compound, space group, case, theory, result, experimental value
Ti3Mn2O8(100) surface, "C2/m, #12", atoms: as cut, r2SCAN+U+rVV10, semilocal ionisation energy 3.09 eV; semilocal electron affinity 0.92 eV, -
GaSnO2, R-3m, (01-12) surface, DFT-r2SCAN, work function 4.07 eV, -
MnNi3Mg3O8, "C2/m, #12", -, r2SCAN+U, density 4.93 g/cm³; energy above competing phases 0 meV/atom, -
CuLaSb2(201) surface, "P4/nmm, #129", -, r2SCAN+rVV10, work function 4.07 eV, -
ordered Ga0.875Al0.125Sb, "F-43m, #216", -, r2SCAN+rVV10, calculated band gap 0.58 eV, -
Zr3C2, "R-3m, #166", -, "PBEsol, for its lowest face", surface energy 1.55 J/m²; work function 4.45 eV, -
CdLu2S4, "Fd-3m, #227", -, HISS, calculated band gap by HISS 2.64 eV; calculated excess of the least direct gap over the band gap by HISS 0.00 eV, "band gap = 2.5 eV (powder, 300 K, optical)"
MgSnAsP, I212121, (100) surface, DFT-r2SCAN, surface energy 0.79 J/m², -